D03 LaMg3 by DFT (LDA) → formation energy -0.16 eV atom⁻¹; vs expt.: formation enthalpy -51.7 kJ/mol, or -0.134 eV/atom (DO3)
B1 NbC, at 6 GPa by RPBE → V/N 11.2 Å^3/atom; vs expt.: NbC (Fm-3m) at ambient pressure: volume 11.16 Å³/atom (diffraction)